Simulation summary

Ta₂VC₃ (C2/c, monoclinic), (010) slab, 9.3 Å film
functional: r2SCAN+rVV10
calculated electronic band gap: 0.00 eV

InTe, thin film exposing the (001) face, about 9 Å thick
functional: PBE
unit-cell parameter a: 4.441 Å
mean nearest-neighbor separation: 3.109 Å
distance between the outermost atomic planes: 6.640 Å

zinc-blende SnC (F-43m, cubic), (110) slab, 10.7 Å film, hydrogen-capped
functional: PBEsol
VBM depth below vacuum: 4.47 eV

NiAl, thin film exposing the (110) face, about 12 Å thick
functional: r²SCAN
calculated electronic band gap: 0.00 eV

MoRu (P-6m2, hexagonal), (11-20) slab, 6.9 Å film
functional: PBEsol
WF: 4.24 eV

TiSi4C5 (Imm2)
functional: GFN1-xTB (tight binding)
volume per atom: 11.3 A^3/atom

CaLi₂ (I4/mmm, tetragonal), (100) slab, 9.5 Å film
functional: PBEsol
WF: 3.01 eV

CoCu (P63/mmc)
functional: PBEsol
E_form: 0.16 eV atom⁻¹

corundum-type Ga₂O₃, (0001) slab, 6.8 Å film
functional: HSE06@PBE
VBM depth below vacuum: 8.40 eV

InScAl₂O₆ (P2₁/c, monoclinic), (010) slab, 5.1 Å film
functional: PBEsol
γ_surf: 1.18 J/m^2

NbMoCN (P3m1), P substituting for N (next to 6 Mo), 1 in 8
functional: PBE
substitution energy E_sub: 1.13 eV

diamond cubic Si (Fd-3m, cubic), (001) slab, 9.6 Å film, hydrogen-capped
functional: AM05
VBM depth below vacuum: 5.01 eV

TaNbO₅ (P-1, triclinic)
functional: HSE06@PBE
calculated electronic band gap: 4.77 eV

TaW (Pm-3m, cubic), (110) slab, 6.9 Å film
functional: MACE-MPA-0 (machine-learned potential)
γ_surf: 2.99 J/m^2

Na₆S₅O (P31m, trigonal), neutral Na monovacancy (11-fold site), 36-atom cell
functional: r²SCAN
average outward displacement of the defect's nearest neighbors: 0.693 Å
largest displacement of a host atom: 0.733 Å

Cd₂Zn₆SeS₅Te₂ (Cmm2, orthorhombic)
functional: PBE+D3(BJ)
remark: doubtful
directionally averaged hole effective mass (harmonic mean): 0.265 m_e

Heusler TiCo₂Sn, (110) slab, 8.5 Å film
functional: PET-OMat-S (machine-learned potential)
γ_surf: 1.54 J/m^2

AlN, freestanding sheet
functional: PBE+D3
average in-plane Young's modulus of the sheet: 116.6 N/m

YInN₂ (P4/mmm, tetragonal), neutral In-on-Y antisite defect, 32-atom cell, from the pure elements
functional: PBE
formation energy E_f: 3.86 eV

SnSi2 (I-4m2)
functional: r²SCAN
unit-cell parameter a: 4.103 Å
c: 17.54 Å

fluorite-type PtSn₂, (111) slab, 14.9 Å film
functional: MACE-MPA-0 (machine-learned potential)
γ_surf: 0.52 J/m^2

TiNbCoRu (Imma, orthorhombic)
functional: MACE-MPA-0 (machine-learned potential)
E_form: -0.32 eV atom⁻¹

FeCo3PtNi3 (P-4m2), Cu substituting for Co (next to 4 Co, 4 Ni and 4 Pt), 1 in 12
functional: r²SCAN
remark: doubtful: it includes the strain energy of another functional's geometry
substitution energy E_sub: 0.14 eV

Ti₃O₅ (Cmcm, orthorhombic), (001) slab, 9.7 Å film
functional: r²SCAN
mean density of states in a window of roughly ±0.2 eV centred on EF: 0.441 states/eV per atom

Zn₂STe (P3m1, trigonal), neutral H interstitial, 36-atom cell, from the pure elements
functional: r²SCAN
remark: doubtful: it includes the strain energy of another functional's geometry
formation energy E_f: 1.77 eV

NiAl₃ (Cmmm, orthorhombic), Si on the Al site (next to 10 Al and 2 Ni), 1 in 24
functional: PBEsol
mean density of states in a window of roughly ±0.4 eV centred on EF: 0.423 states/eV per atom

Nb₂WCN₂ (P3m1, trigonal), (11-20) slab, 8.8 Å film
functional: PET-OMAD-S (machine-learned potential)
γ_surf: 3.09 J/m^2

Ti₅C₂N₃ (C2/m, monoclinic), neutral N monovacancy (site 2 of 2), 30-atom cell
functional: PBEsol
average outward displacement of the defect's nearest neighbors: 0.088 Å
largest displacement of a host atom: 0.105 Å

2H beta-GaSe, freestanding sheet, 3 layers
functional: HSE06@PBE
calculated minimum vertical band gap: 2.027 eV
lab value: bulk GaSe (P63/mmc): smallest direct gap 1.97 eV (powder, diffuse reflectance)

Li₈Ge₂SO₇ (Pm, monoclinic)
functional: vdW-DF
volume per atom: 11.6 A^3/atom

LuNbO₄ (P2/c, monoclinic), (001) slab, 5.2 Å film
functional: HSE06@PBE
calculated minimum vertical band gap: 5.979 eV

WCrO6 (P4/n)
functional: rev-vdW-DF2
volume per atom: 12.9 A^3/atom